compound & space group & theory & remark & result & measured \\
\hline
LiMoF4 & I41md, tetragonal & r²SCAN & - & maximum magnetic moment on an individual atom 1.64 Bohr magnetons; magnetic polarization J 0.00 T; energy of the lowest non-ferromagnetic order relative to the ferromagnetic state -14 meV per magnetic atom & - \\
MnVF6 & P21/c & r²SCAN & - & maximum magnetic moment on an individual atom 3.59 Bohr magnetons; magnetic polarization J 0.68 T; unsigned degree of spin polarisation at EF 100 %; energy of the lowest non-ferromagnetic order relative to the ferromagnetic state 6 meV per magnetic atom & - \\
NaNi2F6 & P63/mcm & r²SCAN+rVV10 & - & maximum magnetic moment on an individual atom 1.98 Bohr magnetons; magnetic polarization J 0.53 T & - \\
NaMn2AlO6 & C2/m, monoclinic & r²SCAN+rVV10 & the magnetic order is undecided & maximum magnetic moment on an individual atom 2.54 Bohr magnetons; magnetic polarization J 0.61 T; energy of the lowest non-ferromagnetic order relative to the ferromagnetic state 0.0 meV per magnetic atom & - \\
Ba4Mo13O14N7 & R-3m, rhombohedral & r²SCAN & - & maximum magnetic moment on an individual atom 0.77 Bohr magnetons; magnetic polarization J 0.00 T; unsigned degree of spin polarisation at EF 0.0 % & - \\
SrRh2Cu3 & P6/mmm, hexagonal & r²SCAN & - & maximum magnetic moment on an individual atom 0.47 Bohr magnetons; magnetic polarization J 0.12 T; unsigned degree of spin polarisation at EF 29 %; energy of the lowest non-ferromagnetic order relative to the ferromagnetic state 12 meV per magnetic atom & - \\
LuMnSi & P4/nmm, tetragonal & r²SCAN & - & maximum magnetic moment on an individual atom 3.43 Bohr magnetons; magnetic polarization J 0.00 T; unsigned degree of spin polarisation at EF 0.0 %; energy of the lowest non-ferromagnetic order relative to the ferromagnetic state -110 meV per magnetic atom & LuMnSi (Pnma): ordered moment 2.18 μB (for Mn, 2 K, neutron diffraction) \\
Be2MnN2 & I4/mmm, tetragonal & r²SCAN+rVV10 & - & maximum magnetic moment on an individual atom 3.39 Bohr magnetons; magnetic polarization J 0.00 T; energy of the lowest non-ferromagnetic order relative to the ferromagnetic state -404 meV per magnetic atom & - \\
CsCrAs & P4/nmm & r²SCAN+rVV10 & - & maximum magnetic moment on an individual atom 3.36 Bohr magnetons; magnetic polarization J 0.00 T; unsigned degree of spin polarisation at EF 0.0 %; energy of the lowest non-ferromagnetic order relative to the ferromagnetic state -17 meV per magnetic atom & - \\
Gd2CuO4 & P21/c, monoclinic & r²SCAN & - & maximum magnetic moment on an individual atom 6.85 Bohr magnetons; magnetic polarization J 0.00 T; energy of the lowest non-ferromagnetic order relative to the ferromagnetic state -2 meV per magnetic atom & - \\
BiMnO3 & Cc, monoclinic & r²SCAN+U & - & maximum magnetic moment on an individual atom 3.45 Bohr magnetons; magnetic polarization J 0.75 T; unsigned degree of spin polarisation at EF 100 %; energy of the lowest non-ferromagnetic order relative to the ferromagnetic state 20 meV per magnetic atom & BiMnO3 (monoclinic distorted perovskite, C2/c): saturation moment per atom 0.784 μB (magnetization); BiMnO3 (monoclinic perovskite, C2): ordered moment 3.2 μB (for Mn, 20 K, neutron powder diffraction) \\
Mn2TiO5 & Cmc21, orthorhombic & r²SCAN+U & - & maximum magnetic moment on an individual atom 3.39 Bohr magnetons; magnetic polarization J 1.02 T; energy of the lowest non-ferromagnetic order relative to the ferromagnetic state 4 meV per magnetic atom & - \\
ordered MnCr2Se3.5S0.5 & R3m, rhombohedral & r²SCAN & - & maximum magnetic moment on an individual atom 4.20 Bohr magnetons; magnetic polarization J 0.86 T; energy of the lowest non-ferromagnetic order relative to the ferromagnetic state 7 meV per magnetic atom & - \\
CoNiB2 & Pmmn, orthorhombic & r²SCAN & the magnetic order is undecided & maximum magnetic moment on an individual atom 0.17 Bohr magnetons; magnetic polarization J 0.00 T; unsigned degree of spin polarisation at EF 0.0 %; energy of the lowest non-ferromagnetic order relative to the ferromagnetic state -1 meV per magnetic atom & - \\
Fe2CoPt & P4/mmm, tetragonal & r²SCAN & - & maximum magnetic moment on an individual atom 3.22 Bohr magnetons; magnetic polarization J 1.91 T; unsigned degree of spin polarisation at EF 62 %; energy of the lowest non-ferromagnetic order relative to the ferromagnetic state 165 meV per magnetic atom & - \\
GdCrReB6 & Imm2, orthorhombic & r²SCAN & - & maximum magnetic moment on an individual atom 6.96 Bohr magnetons; magnetic polarization J 0.89 T; unsigned degree of spin polarisation at EF 16 %; energy of the lowest non-ferromagnetic order relative to the ferromagnetic state -2 meV per magnetic atom & - \\